Calculations on MgTa2S4 (space group Pnnm) with r²SCAN, under hydrostatic pressure yield a B (hydrostatic compression) of 97 GPa.
With r²SCAN, we obtain for Cu(OH)F (space group P2_1/c) a maximum local moment m_max of 0.70 μB, a μ_0M_s of 0.00 T and an E(lowest non-FM order) − E(FM) of -15 meV per magnetic atom.
With r²SCAN, we obtain for TmMn6GaSn5 (space group P-6m2) (remark: 4f moments left out) a magnetization M of 0.00 μB per atom.
With PBE, we obtain for Li3Ce2Hg9 (space group P-4m2) a V/N of 22.8 A^3/atom.
Calculations on ZnNiCo3O8 (space group Cm) with r²SCAN+U yield a maximum local moment m_max of 2.77 μB, a μ_0M_s of 0.00 T and an E(lowest non-FM order) − E(FM) of -26 meV per magnetic atom.
Calculations on KCuCo3O8 (space group C2/m) with r²SCAN+U (remark: the magnetic order is undecided) yield a magnetization M of 0.08 μB per atom.
With r²SCAN, we obtain for CaB3C (space group P4/mbm) an E_f of -0.38 eV per atom.
With PBEsol, we obtain for RuOs2O6 (space group P4_2/mnm) a V/N of 10.5 A^3/atom.
With r²SCAN+rVV10, we obtain for Cd8Mn5I26 (space group P-1) a mass density of 5.23 g/cm3, an E_compound − E_competing phases of 48 meV per atom and an E_coh of 2.39 eV per atom.
Calculations on Ca2Pt9B6 (space group P6/mmm) with r²SCAN yield a mass density of 12.38 g/cm3.
Calculations on CsCdAuS2 (space group Cmme) with HSEsol yield a calculated smallest direct band-gap energy Eg,dir of 3.30 eV, a calculated band gap with SOC of 2.87 eV, a mass density of 6.06 g/cm3 and an E_compound − E_competing phases of -10 meV per atom. Measurements on CsCdAuS2 (phase not stated) find a band gap of 3.0 eV.
With r²SCAN, we obtain for Cs2NaLaAs2 (space group Ibam) a magnetization M of 0.00 μB per atom.
With r²SCANh, we obtain for SrLaAlO4 (space group I4mm) a calculated band gap of 4.37 eV.
Calculations on Cs2K2RhO4 (space group C2/m) with r²SCAN yield an E_f of -1.30 eV per atom.
Calculations on Co8O(PO4)4Cl3 (space group P1) with HSE06 yield a V/N of 12.7 A^3/atom.
With r²SCAN, we obtain for KHSO4 (space group Pna2_1) a magnetization M of 0.00 μB per atom.
With r²SCAN, we obtain for BaRu2O6 (space group P6_3/mmc) a mass density of 5.59 g/cm3, an E_compound − E_competing phases of 132 meV per atom and an E_coh of 5.06 eV per atom.
With r²SCAN+rVV10, we obtain for CsEuGeS4 (space group P21) a magnetization M of 0.86 μB per atom.
With r²SCAN, we obtain for CaIr2B2 (space group Fddd) an E_f of -0.78 eV per atom.
With an optimally tuned hybrid (PBE-based), we obtain for Tl2HgZnF6 (space group R-3) a tuned short-range exact-exchange admixture of 60.0 % and a ⟨r²⟩ − ⟨r⟩² of the Wannier function used for tuning of 1.86 Å².
Calculations on MgSO4 (space group R-3) with r²SCAN+rVV10 yield a V/N of 11.4 A^3/atom. Experiment gives MgSO4 (Pnma) a volume of 11.30 Å³/atom (4 K, diffraction).
With r²SCAN, we obtain for Li2AcSi2 (space group I4/mmm) an E_f of -0.50 eV per atom.
Calculations on Ag2MgO2 (space group P4_12_12) with HSE06 yield a calculated smallest direct band-gap energy Eg,dir of 1.79 eV, a mass density of 6.27 g/cm3 and an E_compound − E_competing phases of 65 meV per atom.
Calculations on SrLu2O4 (space group Fd-3m) with an optimally tuned hybrid with spin-orbit coupling yield a calculated band gap of 5.92 eV.